TiTaIrNi5 [Pmm2, #25] (-1.5% biaxial strain in the (010) plane, other dimensions held) was studied in HSE06 hybrid DFT, where its E_strained − E_unstrained equals 9.769 meV atom⁻¹ and its half-trace of the in-plane stress tensor (compression negative) equals -8.979 GPa. Within SevenNet-0 (machine-learned potential), AgCu7 [P-6m2, #187] (remark: without LO-TO splitting) is found to have a highest-frequency Γ mode without LO–TO splitting of 253 cm⁻¹. Co5CuAl4 [P4/mmm] (at 2.5 GPa) was studied in r2SCAN meta-GGA, where its computed band gap E_g equals 0.00 eV. Within HSE06+D3, AsN9 [R-3, #148] (on the lattice of SbN9) is found to have a computed minimum direct energy gap of 4.559 eV and a directional harmonic mean hole mass ⟨1/m_h*⟩⁻¹ of 2.208 m_e. Within HSEsol, CdZrN2 [I41/amd] is found to have a computed band gap E_g of 1.47 eV. MgTaVO6 [Cm] was studied in HSE06 hybrid DFT, where its computed band gap E_g equals 4.02 eV. Within GGA-PBEsol, YAuO2 [P63/mmc, #194] (-1.5% uniaxial strain along [11-20]) (remark: without LO-TO splitting) is found to have a highest-frequency Γ mode without LO–TO splitting of 685 cm⁻¹. Ga5Al2N7 [Imm2, #44] (Imm2 order with 43% unlike pairs) was studied in SOGGA (remark: doubtful: it includes the strain energy of another functional's geometry), where its ΔE_f equals -0.85 eV per atom. Within DFT-LDA, Al2B3N3Sb2 [R3m] (remark: doubtful: it includes the strain energy of another functional's geometry) is found to have a ΔE_f of -0.28 eV per atom. monoclinic hafnium dioxide [P21/c, #14] (-0.75% biaxial strain in the (001) plane) was studied in GGA-PBEsol (remark: doubtful), where its directional harmonic mean hole mass ⟨1/m_h*⟩⁻¹ equals 2.777 m_e. CoRh [P4/nmm, #129] was studied in PBEsol+DMFT, where its largest lasting magnetic moment of any d shell in the paramagnetic regime equals 0.865 Bohr magnetons, its maximum instantaneous local moment of a d shell equals 1.674 Bohr magnetons and its quasiparticle mass enhancement 1/Z equals 2.117. Within r2SCAN+D3(BJ), C7H7FO4 [P-1, #2] is found to have an atomic volume of 9.4 Å³ per atom. Within TPSS, Os2Al3Ga [C2] is found to have a ΔE_f of -0.48 eV per atom. Within BLYP, LuSnO [P4/nmm, #129] is found to have a computed band gap E_g of 0.00 eV. VIr [P4/mmm, #123] (on the lattice of VCu) was studied in GGA-PBEsol, where its computed band gap E_g equals 0.00 eV. Within r2SCAN+D3(BJ), C20H18 [C2] (+1.2% biaxial strain in the (001) plane) is found to have an atomic volume of 8.8 Å³ per atom. Experiment gives unstrained C20H18 (C2) a volume of 9.16 Å³/atom (130 K, diffraction). Ir3NiSi2 [Ibam, #72] was studied in vdW-DF-cx (remark: doubtful: it includes the strain energy of another functional's geometry), where its ΔE_f equals -0.38 eV per atom. Within WC, Sc4AsSe3 [Cmmm, #65] (-1.5% uniaxial strain along [010]) is found to have a computed band gap E_g of 0.00 eV. Sc2RuCu [Fm-3m, #225] was studied in HSE06 hybrid DFT (remark: doubtful: it includes the strain energy of another functional's geometry), where its ΔE_f equals -0.54 eV per atom. TiNiB [P-3m1, #164] was studied in DFT-LDA (remark: doubtful: it includes the strain energy of another functional's geometry), where its ΔE_f equals -0.48 eV per atom. VAu4 [C2/m] (+1% biaxial strain in the (100) plane) was studied in MACE-MPA-0 (machine-learned potential), where its atomic volume equals 17.4 Å³ per atom. Within PET-MAD-S 1.6 (machine-learned potential), RaN2 [C2/c, #15] (-1.5% biaxial strain in the (010) plane) is found to have an E_strained − E_unstrained of 1.493 meV atom⁻¹ and a half-trace of the in-plane stress tensor (compression negative) of -0.781 GPa. Within DFT-LDA, Cs3Ag3P2 [R-3m, #166] (remark: doubtful: it includes the strain energy of another functional's geometry) is found to have a ΔE_f of -0.39 eV per atom. Rb2Ag2ZrSe4 [C222] was studied in HSEsol, where its computed minimum direct energy gap equals 2.926 eV and its median energy of optical transitions equals 6.038 eV. Sr2AgCd [P21/m, #11] was studied in WC, where its atomic volume equals 31.5 Å³ per atom. NpPt2 [Fd-3m, #227] was studied in PET-OMat-S (machine-learned potential), where its bulk modulus B equals 153 GPa. Within HSE06 hybrid DFT, Ag3HfF7 [Cm] (-2.4% uniaxial strain along [100]) is found to have a computed band gap E_g of 3.42 eV. Sr2LiAuIn4 [Amm2, #38] was studied in GGA-PBEsol, where its atomic volume equals 25.1 Å³ per atom. Lu2OS2 [P21/c, #14] (at 7.5 GPa) was studied in HSE06 hybrid DFT, where its computed band gap E_g equals 3.66 eV. Within DFT-LDA, Ge2SSe [R3m, #160] is found to have a lowest Γ-point phonon frequency excluding acoustic modes (imaginary reported as negative) of 71.44 cm⁻¹. Within r2SCAN meta-GGA, Ge4Sn4S2Te5Se [P2/m] (-1.5% biaxial strain in the (001) plane) is found to have an a-axis length of 7.193 Å, a b of 4.163 Å, a c-axis lattice parameter of 14.27 Å, a density ρ of 6.095 g/cm3, an average nearest-neighbor distance ⟨d_NN⟩ of 2.911 Å and a shortest S–neighbor distance in the first coordination shell of 2.763 Å. Sc6In2CN [P4/mmm, #123] was studied in GGA-PBEsol, where its computed band gap E_g equals 0.00 eV.